HSE06+D3 predicts that SiBr2Cl [C2/m, monoclinic] (pressure: 1 GPa) has a lattice parameter along the a axis of 6.284 Å, a b of 11.29 Å, a c of 7.223 Å, a crystal density of 3.005 g/cm^3, a mean distance to the closest neighbouring atom of 2.109 Å and a shortest Cl–neighbor distance in the first coordination shell of 2.028 Å. HSE06 predicts that Ca2BeN2 (calcium beryllium nitride) [I4/mmm, tetragonal] has a lattice parameter along the a axis of 3.542 Å, a c of 11.51 Å, a crystal density of 2.695 g/cm^3, a mean distance to the closest neighbouring atom of 1.890 Å and a mean separation ⟨d⟩ between calcium and its 5 closest neighbors of 2.501 Å. r2SCAN predicts that delta-Pd2Al3 [P-3m1, trigonal] (pressure: 1.5 GPa) has a lattice parameter along the a axis of 4.196 Å, a c of 5.159 Å, a crystal density of 6.202 g/cm^3, a mean distance to the closest neighbouring atom of 2.526 Å, a shortest Al–neighbor distance in the first coordination shell of 2.519 Å and a longest Al–neighbour distance in the first coordination sphere of 3.035 Å. Experiment gives Pd2Al3 (δ, P-3m1) at ambient pressure a = 4.227, c = 5.167 Å. Experiment gives Pd2Al3 (P-3m1) at ambient pressure a density of 6.132 g/cm³ (X-ray). PBEsol predicts that PdFeOTe [P4/nmm, tetragonal] (uniaxially strained by -1% along [110]) has a lattice parameter along the a axis of 3.857 Å, a c of 8.303 Å, a crystal density of 8.226 g/cm^3, a mean distance to the closest neighbouring atom of 2.318 Å, a shortest Fe–neighbor distance in the first coordination shell of 1.930 Å and a longest Fe–neighbour distance in the first coordination sphere of 1.930 Å. r2SCAN predicts that Ga4P2AsSb [P3m1, trigonal] (uniaxially strained by -1% along [1-100]) has a lattice parameter along the a axis of 3.973 Å, a c of 13.24 Å, a crystal density of 4.898 g/cm^3, a mean distance to the closest neighbouring atom of 2.409 Å, a shortest P–neighbor distance in the first coordination shell of 2.356 Å and a longest P–neighbour distance in the first coordination sphere of 2.422 Å. r2SCAN gives AgPb2Br5 (silver lead bromide) [C2/c, monoclinic] (pressure: 1.5 GPa) a lattice parameter along the a axis of 16.50 Å, a b of 6.994 Å, a c of 7.959 Å, a crystal density of 6.706 g/cm^3, a mean distance to the closest neighbouring atom of 2.882 Å and a shortest Pb–neighbor distance in the first coordination shell of 2.953 Å. Experiment gives AgPb2Br5 (C2/c) a = 16.697, b = 7.053, c = 7.982 Å (crystal structure determination, on the paper's own axes). r2SCAN gives kesterite-type Cu2ZnGeTe4 a lattice parameter along the a axis of 6.023 Å, a c of 11.99 Å, a crystal density of 5.922 g/cm^3, a mean distance to the closest neighbouring atom of 2.580 Å, a shortest Zn–neighbor distance in the first coordination shell of 2.637 Å and a longest Zn–neighbour distance in the first coordination sphere of 2.637 Å. In experiments on Cu2ZnGeTe4 (stannite, I-42m), the density is 6.067 g/cm³ (300 K, X-ray). r2SCAN gives the Ni-Cu compound Ni2Cu [P-3m1, trigonal] a lattice parameter along the a axis of 2.475 Å, a c of 6.102 Å, a crystal density of 9.279 g/cm^3, a mean distance to the closest neighbouring atom of 2.455 Å and a mean separation ⟨d⟩ between copper and its 12 closest neighbors of 2.491 Å. r²SCAN+D3(BJ) gives Hf2Ti2SSe7 [P3m1, trigonal] ((0001) biaxial strain, ε = -1%) a lattice parameter along the a axis of 3.602 Å, a c of 24.41 Å, a crystal density of 6.280 g/cm^3, a mean distance to the closest neighbouring atom of 2.580 Å, a shortest S–neighbor distance in the first coordination shell of 2.522 Å and a longest S–neighbour distance in the first coordination sphere of 2.522 Å. r²SCAN+D3(BJ) gives VSn2S3Se3 [R3, rhombohedral] a lattice parameter along the a axis of 6.409 Å, a c of 17.51 Å, a crystal density of 4.971 g/cm^3, a mean distance to the closest neighbouring atom of 2.473 Å, a shortest Se–neighbor distance in the first coordination shell of 2.637 Å and a longest Se–neighbour distance in the first coordination sphere of 2.649 Å. HSE06 predicts that SnGeSiO6 [P312, trigonal] has a lattice parameter along the a axis of 4.751 Å, a c of 4.395 Å, a crystal density of 6.097 g/cm^3 and a mean distance to the closest neighbouring atom of 1.824 Å. r²SCAN+rVV10 predicts that Fe2Ga2S5 [P-3m1] (-1.2% uniaxial strain along [11-20]) (remark: not the ground state) has a lattice parameter along the a axis of 3.623 Å, a c of 15.09 Å, a crystal density of 4.016 g/cm^3, a mean distance to the closest neighbouring atom of 2.317 Å, a shortest Ga–neighbor distance in the first coordination shell of 2.198 Å and a longest Ga–neighbour distance in the first coordination sphere of 2.331 Å. r2SCAN gives BaGeSi [P-6m2, hexagonal] a lattice parameter along the a axis of 4.326 Å, a c of 4.975 Å, a crystal density of 4.903 g/cm^3 and a mean distance to the closest neighbouring atom of 2.840 Å. r2SCAN predicts that HgZn3STe3 [P3m1, trigonal] has a lattice parameter along the a axis of 4.270 Å, a c of 14.12 Å, a crystal density of 6.046 g/cm^3, a mean distance to the closest neighbouring atom of 2.563 Å, a shortest S–neighbor distance in the first coordination shell of 2.333 Å and a longest S–neighbour distance in the first coordination sphere of 2.538 Å. r2SCAN predicts that Ti3VC2Ge2 [P3m1, trigonal] has a lattice parameter along the a axis of 3.059 Å, a c of 12.71 Å, a crystal density of 5.865 g/cm^3 and a mean distance to the closest neighbouring atom of 2.241 Å. r2SCAN predicts that KAgCdS2 (potassium silver cadmium sulfide) [P2/c, monoclinic] has a lattice parameter along the a axis of 7.143 Å, a b of 5.518 Å, a c of 6.937 Å, a crystal density of 4.056 g/cm^3, a mean distance to the closest neighbouring atom of 2.575 Å and a lattice parameter β (conventional cell) of 104.4 degrees.